When a neutral Nb vacancy in K3Nb2BiO9 [P-3m1] (30-atom cell) is calculated with SCAN+rVV10, the net spin magnetic moment per cell is 5 Bohr magnetons and the largest atomic spin magnetic moment is 0.899 Bohr magnetons.
When the (11-20) surface of Nb2WCN2 [P-6m2] (4.4 Å film) is calculated with PBEsol, the E_surf is 3.1 J/m^2.
We ran HSE06 on a neutral Sn vacancy (next to 12 Pd) in Pd7Au6Sn3 [P4/mmm] (32-atom cell, from the pure elements) (remark: doubtful: it includes the strain energy of another functional's geometry) and found that its E_f is 3.1 eV.
When a neutral Al vacancy in YAlGe [I4/mmm] (30-atom cell) is calculated with optB88-vdW, the DOS near EF (about ±0.4 eV) is 0.378 states/eV per atom.
We ran HSE06 on the Sc3IrGa5 (10-10) surface [P-62m] (17.1 Å film) and found that its workfunction is 3.7 eV.
When a neutral Co vacancy in Ta2CoAl3 [R-3m] (24-atom cell) is calculated with HISS+SOC (remark: doubtful: the run may have ended in a false, metastable or unconverged electronic or spin state), the DOS near EF (about ±0.4 eV) is 0.261 states/eV per atom.
We ran HSE06+D3 on orthorhombic silicon disulfide [Ibam] and found that its length of lattice vector a is 5.545 angstrom, its lattice parameter b is 10.15 angstrom and its lattice constant c is 5.531 angstrom. Measurements on SiS2 (Ibam) find a = 5.564 Å (structure determination, on the paper's own axes).
When Sm3AlC [Pm-3m] is calculated with HISS, the DOS near EF (about ±0.4 eV) is 0.395 states/eV per atom, the spin polarization P close to the Fermi level is -17.52 % and the largest atomic spin magnetic moment is 4.985 Bohr magnetons.
We ran HISS on dititanium nitride [P-31m] and found that its DOS near EF (about ±0.2 eV) is 0.508 states/eV per atom.
When neutral antisite Cu on the Ag sublattice (site 1 of 4) in Ag7Cu [P-1] (24-atom cell, Cu-rich) is calculated with PBEsol, the E_f is 0.4 eV.
We ran r²SCAN+rVV10 on Ti3CN2 [Cmcm] and found that its DOS near EF (about ±0.4 eV) is 0.343 states/eV per atom.
We ran PBEsol on Zr5Si4 [P6_3/mcm] and found that its DOS near EF (about ±0.4 eV) is 0.518 states/eV per atom.
When Mg2Zn6S7Se [Pm] is calculated with DSH, the calculated largest gap near EF is 3.914 eV and the calculated E_LUMO − E_HOMO is 3.914 eV.
When the (010) surface of Y2NiGe6 [Amm2] (7.9 Å film) is calculated with PET-OMat-S (machine-learned potential), the E_surf is 0.9 J/m^2.
We ran rMS-RPBEl on Ta2Se [P4/nmm] and found that its DOS near EF (about ±0.4 eV) is 0.579 states/eV per atom.
When Ti at the Ca position in Ca2PtNi3 [R-3m] (1 in 8) is calculated with MS-B86bl, the DOS near EF (about ±0.4 eV) is 0.812 states/eV per atom.